Computed values

Ru3Al (Fm-3m), on the lattice of Cu3Al by PBE+SOC -> average DOS within approximately ±0.2 eV of the Fermi level 0.958 states/eV per atom, average Fermi velocity 2.071 10⁵ m/s
stannite Cu2MnSnSe4 (I-42m) by DFT (r2SCAN) -> average DOS within approximately ±0.2 eV of the Fermi level 0.098 states/eV per atom, spin polarisation in the vicinity of the Fermi level 11.55 %, maximum spin magnetic moment on a single atom 4.160 μ_B
magnesium zinc oxide (MgZnO2) (R3m), (0001) biaxial strain, ε = +0.5% by MACE-MPA-0 (machine-learned potential) -> lowest optical-branch frequency at the BZ center (negative for an imaginary mode) 119.0 cm⁻¹
1T-FeCl2 (P-3m1) by DFT-PBE -> average DOS within approximately ±0.2 eV of the Fermi level 0.759 states/eV per atom, average Fermi velocity 1.592 10⁵ m/s, spin polarisation in the vicinity of the Fermi level -100 %, maximum spin magnetic moment on a single atom 3.522 μ_B [experimental value: FeCl2 (hexagonal, R-3m): ordered moment 4.4 μB (for Fe, neutron diffraction)]
Mn-Fe-Ni compound MnFe2Ni (C2/m) by MEAM (force field) -> B0 160 GPa
tungsten iron boride (W3FeB8) (P3m1) by DFT-PBE -> mean atomic volume 8.9 Å^3/atom
FeCdIn8 (C222) by WC -> computed energy band gap 0.00 eV
Ir2GeSi2 (I4/mmm) by DFT-PBE -> average DOS within approximately ±0.2 eV of the Fermi level 0.367 states/eV per atom
gallium aluminum arsenide (GaAl2As3) (P3m1) by r2SCANh -> computed energy band gap 1.91 eV
CrTeO6 (P4mm) by DFT-PBEsol -> a 5.167 angstrom, unit-cell edge length c 3.861 angstrom, density ρ 4.441 g cm⁻³, mean distance to the closest neighbouring atom 1.765 angstrom, shortest Cr–neighbor distance in the first coordination shell 1.566 angstrom, maximum first-shell bond length around chromium 1.566 angstrom
rutile VO2 (P42/mnm), +0.75% biaxial strain in the (110) plane by CHGNet 0.3.0 (machine-learned potential) (remark: doubtful: it relaxed to a cell whose proportions differ from the given one's by over 8%) -> mean atomic volume 10.4 Å^3/atom [experimental value: unstrained VO2 (P42/mnm): volume 9.77 Å³/atom (diffraction)]
Ni3Pb2S2 (R-3m), +3% biaxial strain in the (0001) plane, other dimensions held by hybrid DFT (HSE06) -> computed energy band gap 0.00 eV
tetragonal PbTiO3 (P4mm), (110) biaxial strain, ε = +2% by MACE-MPA-0 (machine-learned potential) -> total energy per atom referenced to zero strain 5.879 meV per atom, average in-plane normal stress (+ tensile, − compressive) 3.182 GPa
CuAu-ordered GaAlN2 (P-4m2), -3% uniaxial strain along [001] by DFT-PBE -> mean strain normal to the load axis 1.065 %
Ca-Hf-Ag-Hg compound CaHfAg7Hg3 (Pm) by DFT-PBEsol -> density ρ 11.48 g cm⁻³, mean distance to the closest neighbouring atom 2.882 angstrom, a 5.174 angstrom, unit-cell edge length b 4.810 angstrom, unit-cell edge length c 9.155 angstrom, angle β between the conventional lattice vectors a and c 90.38 deg
MoSeS (C2/m), (100) biaxial strain, ε = -2% by r2SCAN+rVV10 -> hole effective mass mh* harmonically averaged over directions 0.961 m_0